Simulation summary

| Crystal | Space group | Theory | V/N [Å³/atom] | expt. |
|---|---|---|---|---|
| Nb2FePtSn2 | I-42d | r2SCAN+rVV10 | 18.7 | - |
| orthorhombic Ag3CuNi6Ca2 | Imm2, No. 44 | PET-OMat-S (machine-learned potential) | 15.8 | - |
| orthorhombic Bi3Sn2Au2Ag8Sb | Fmm2, No. 42 | DFT-r2SCAN | 21.5 | - |
| stannite SnHgCu2S4 | - | DFT-r2SCAN | 21.3 | - |
| monoclinic NiMg2Br6 | C2/m, No. 12 | PET-OMat-S+D3(BJ) (machine-learned potential) | 25.2 | - |
| orthorhombic NbZr3N3 | Cmcm, No. 63 | DFT-r2SCAN | 13.3 | - |
| orthorhombic BiSn2Au6Sb3 | Amm2, No. 38 | DFT-r2SCAN | 23.6 | - |
| monoclinic Pb2RuKO6 | P21/c, No. 14 | DFT-PBEsol | 14.7 | - |
| orthorhombic GaY3Se6 | Cmc21, No. 36 | DFT-PBEsol | 25.2 | - |
| hexagonal Sr3Na3AsPSb | P-6, No. 174 | DFT-HSE06 | 27.9 | - |
| monoclinic RhTiCoSe4 | Cm, No. 8 | DFT-PBEsol | 17.0 | - |
| monoclinic Zr2HfS3Se3 | Cm, No. 8 | PET-OMat-S+D3(BJ) (machine-learned potential) | 23.1 | - |
| orthorhombic PtCoFe | Imm2, No. 44 | DFT-PBEsol | 12.4 | - |
| monoclinic AlIn4As5 | Cm, No. 8 | MACE-MPA-0+D3(BJ) (machine-learned potential) | 27.4 | - |
| trigonal Al2Ga2P3As | P3m1, No. 156 | DFT-PBEsol | 20.9 | - |
| orthorhombic Ta2MgS4 | Pnnm, No. 58 | DFT-r2SCAN | 17.9 | - |
| Co2Cu5 | C2/m | DFT-r2SCAN | 11.3 | - |
| monoclinic Rb2Cs3I5 | C2/m, No. 12 | DFT-r2SCAN | 55.6 | - |
| tetragonal NbYSi | I4/mmm, No. 139 | DFT-PBEsol | 20.0 | - |
| L12 Rh3Ta | Pm-3m, No. 221 | PET-OMAD-S (machine-learned potential) | 14.2 | volume 14.38 Å³/atom (diffraction) |
| triclinic CdZn3As4O14 | P1, No. 1 | MACE-MPA-0 (machine-learned potential) | 13.0 | - |
| monoclinic Mn2NbS6 | C2/m, No. 12 | rVV10 | 18.7 | - |
| trigonal Zn2AuY3 | P-3m1, No. 164 | SevenNet-l3i5 (machine-learned potential) | 23.4 | - |
| Ca4Bi4O8IBr3 | Cm | DFT-PBEsol | 19.8 | - |